## cotunnite-type strontium hydride
HSE06@PBE results
calculated E_gap: 4.11 eV

## orthorhombic potassium niobium oxide, uniaxial strain ∥ [100]: +1%
GW (G0W0 from LDA) results
calculated E_gap: 3.60 eV

## orthorhombic HfPbS₃ (Pnma, orthorhombic), uniaxial strain ∥ [010]: -1%
HSE06@PBE results
calculated E_gap: 2.36 eV

## rhombohedral SnCN₂ (R3̄m, rhombohedral)
HSE06@PBE results
calculated E_gap: 0.98 eV

## monoclinic Zn₃CdSO₃ (Pm, monoclinic), (001) biaxial strain, ε = +1.5%
r2SCAN meta-GGA results
calculated E_gap: 0.71 eV

## tetragonal NbTaCN (P4/mmm, tetragonal), biaxially strained by +2.4% in the (100) plane, cell otherwise fixed
BLYP results
calculated E_gap: 0.00 eV

## Al2SiO5 (C2/c)
RPBE results
calculated E_gap: 5.82 eV
expt.: Al2SiO5 (Pnma): band gap = 9.1 eV (single crystal, XPS valence edge plus core-level electron energy loss onset)

## tetragonal aluminium tantalate (P4̄m2, tetragonal)
r2SCAN meta-GGA results
calculated E_gap: 3.39 eV

## rock-salt cadmium(II) oxide
r2SCAN meta-GGA results
remark: doubtful: so small a gap may close between the k-points
calculated E_gap: 0.04 eV
expt.: optical gap = 2.3 eV (undoped)

## monoclinic Zr₅Hf₂CN₆ (Cm, monoclinic), (001) biaxial strain, ε = +2.4%
DFT (PBE) results
calculated E_gap: 0.00 eV

## monoclinic MoWS₂Se₂ (Pm, monoclinic)
HSE06@PBE results
calculated E_gap: 1.21 eV
expt.: MoWS2Se2 (alloy, P63/mmc): optical gap = 1.74 eV (nanostructure, UV-Vis absorbance)

## trigonal GaSc₂N₃ (P3̄m1, trigonal), ε = -2.4% along [112̄0], all other strain components zero
DFT (PBEsol) results
calculated E_gap: 0.63 eV

## SnSiO4 (P21), on the lattice of GeSiO4
DFT (PBEsol) results
calculated E_gap: 2.47 eV

## 2H-tungsten diselenide (P6₃/mmc, hexagonal), under 1 GPa pressure
GW (G0W0 from PBE) results
calculated E_gap: 1.15 eV
expt.: WSe2 (layer-type, P63/mmc) at ambient pressure: band gap = 1.2 eV

## Ni2Si (Pnma)
WC results
calculated E_gap: 0.00 eV
expt.: band gap = 0 eV (metallic, no gap)

## tetragonal FeNi (P4/nmm, tetragonal), (110) biaxial strain, ε = +2%
vdW-DF results
calculated E_gap: 0.00 eV

## monoclinic Cd₃Ni₃Se₄ (Pm, monoclinic)
DFT-LDA results
calculated E_gap: 0.00 eV

## tetragonal gold monobromide (P4₂/ncm, tetragonal)
HSE06@PBE results
calculated E_gap: 2.41 eV

## monoclinic Si₅C₃ (Cm, monoclinic), [001], [010] shear strain component = +2.25%
DFT-LDA results
calculated E_gap: 0.00 eV

## trigonal Hg₂CdSeTe₂ (P3m1, trigonal), [11̄00], [112̄0] shear strain component = +3.6%
HSE06 hybrid DFT results
remark: doubtful: the gap is so narrow that the bands may be crossed or inverted
calculated E_gap: 0.14 eV

## tetragonal NbZrCN (P4/mmm, tetragonal)
LDA (VWN) results
calculated E_gap: 0.00 eV

## cubic RuLa₂SbO₆ (Fm3̄m, cubic), cell parameters taken from La₂RuMnO₆
r2SCAN meta-GGA results
calculated E_gap: 0.00 eV

## tetragonal Ti₂PbBaO₆ (P4/mmm, tetragonal), cell parameters taken from BaPbHf₂O₆
PBE+U results
calculated E_gap: 1.91 eV

## cubic OsGe (P2₁3, cubic)
DFT-LDA results
calculated E_gap: 0.33 eV